Simulation summary

Measurements on unstrained Al0.25Ga0.25In0.5P (alloy, F-43m) find a band gap of 2.25 eV (disordered alloy, at direct-indirect crossover composition).
Q: What does hybrid DFT (HSE06) give for In2GaAlP4 (space group Pm) ([010] axis strained uniaxially by -2%)?
A: The theoretical energy gap is 1.73 eV.

Q: What does MACE-MPA-0 (machine-learned potential) give for Ni3Zn (space group Pm-3m)?
A: The mean atomic volume is 11.5 Å³/atom.

Q: What does r2SCAN+rVV10 give for KNaPb2Br6 (space group R3) (+2.4% uniaxial strain along [1-100])?
A: The mean atomic volume is 35.2 Å³/atom.

Q: What does PET-OMat-S (machine-learned potential) give for B2 rhodium aluminide?
A: The mean atomic volume is 13.5 Å³/atom.

Task: estimate the PET-OMat-S (machine-learned potential) result for AgCd2BO4 (space group I-42m).
Answer: elastic stiffness constant C44 39.09 GPa, Voigt-Reuss-Hill Poisson ratio ν_VRH 0.395, longitudinal sound velocity vl (polycrystalline) 4.827 km s⁻¹, transverse sound velocity vt of the polycrystalline aggregate 2.011 km s⁻¹ and θD^el 288.4 K

Q: What does SevenNet-0 (machine-learned potential) give for TaMo4CN4 (space group P3m1)?
A: The E_f is -0.45 eV atom⁻¹.

Task: estimate the optB88-vdW result for B1 calcium selenide ([111] axis strained uniaxially by +1%).
Answer: strain energy 0.616 meV/atom and uniaxial normal stress (compression negative) 0.743 GPa

Q: What does DFT (PBEsol) give for PbMg4SeTe4 (space group I4/mmm)?
A: The mean atomic volume is 26.3 Å³/atom.

Q: What does hybrid DFT (HSE06) give for MgHfIr2 (space group Fm-3m)?
A: The minimum optical phonon frequency ω_min at the Γ point (imaginary modes negative) is 163.9 cm-1.

Q: What does hybrid DFT (HSE06) give for NaLaAuBi (space group F-43m)?
A: The theoretical energy gap is 0.31 eV.

Q: What does DFT (PBEsol) give for silver(I) sulfide (space group Cmcm)?
A: The minimum optical phonon frequency ω_min at the Γ point (imaginary modes negative) is 27.65 cm-1.

Task: estimate the PET-MAD-S 1.6 (machine-learned potential) result for YCu2Si (space group P63/mmc) (remark: without LO-TO splitting).
Answer: highest-frequency Γ mode without LO–TO splitting 325 cm-1

Task: estimate the DFT (r2SCAN) result for Cd2Zn3Se4Te (space group Imm2) (at the lattice parameters of Mg2Zn3Se4Te).
Answer: minimum optical phonon frequency ω_min at the Γ point (imaginary modes negative) 29.40 cm-1

Q: What does DFT (r2SCAN) give for Al5N2P2As (space group Imm2) (remark: doubtful)?
A: The hole eff. mass (directional harmonic avg.) is 0.494 m0.

Task: estimate the DFT (r2SCAN) result for Ti2VC2Si (space group P-6m2).
Answer: density 4.816 g/cm³, average nearest-neighbour interatomic distance 2.169 Å, a-axis lattice constant 3.032 Å, lattice constant c 17.21 Å and average of the 3 shortest interatomic distances from the V site 2.041 Å

Q: What does DD-RSH-CAM give for BaAgI2Br (space group C2)?
A: The theoretical energy gap is 4.99 eV.

Q: What does hybrid DFT (HSE06) give for Be3CdZn3Se7 (space group R3m) (at the lattice parameters of Be3CdZn3S7)?
A: The theoretical energy gap is 2.36 eV.

Q: What does hybrid DFT (HSE06) give for Y4Si3GeO14 (space group Pm)?
A: The theoretical energy gap is 6.47 eV.

Q: What does DFT (r2SCAN) give for CuYGe (space group P63mc) (remark: doubtful)?
A: The average DOS within approximately ±0.2 eV of the Fermi level is 0.343 states/eV per atom, the VRH shear modulus G is 61.17 GPa, the polycrystalline Young's modulus (Hill) is 151.4 GPa, the elastic stiffness constant C11 is 212.3 GPa, the elastic stiffness constant C12 is 58.47 GPa and the elastic stiffness constant C13 is 60.95 GPa.

In experiments on unstrained LuTaO4 (P2/c), the volume is 11.92 Å³/atom (diffraction).
Q: What does DFT (PBEsol) give for M-type lutetium tantalate (space group C2/c) ([001] axis strained uniaxially by -1.5%)?
A: The mean atomic volume is 11.6 Å³/atom.

When Ta3N5 (Cmcm) is measured, the volume is 12.73 Å³/atom (diffraction).
Q: What does DFT (PBEsol) give for anosovite-type tantalum(V) nitride?
A: The mean atomic volume is 12.7 Å³/atom.

Q: What does PET-MAD-S 1.6 (machine-learned potential) give for In2GeTe (space group I-42d) (-0.8% biaxial strain in the (001) plane) (remark: without LO-TO splitting)?
A: The highest-frequency Γ mode without LO–TO splitting is 244 cm-1.

Task: estimate the DFT-LDA result for GaAlNP (space group P3m1).
Answer: mean atomic volume 14.8 Å³/atom

Task: estimate the PET-OMat-S (machine-learned potential) result for Mg2Au4Se5S3 (space group P1).
Answer: VRH shear modulus G 21.93 GPa, polycrystalline Young's modulus (Hill) 57.51 GPa, largest normal-mode wavenumber at the simulation cell's Brillouin-zone center 334.5 cm-1, energy relative to the composition-weighted average of MgAu2Se4 and MgAu2S4 in their I41/a forms 2.212 meV/atom, Voigt-Reuss-Hill Poisson ratio ν_VRH 0.311 and longitudinal sound velocity vl (polycrystalline) 3.326 km s⁻¹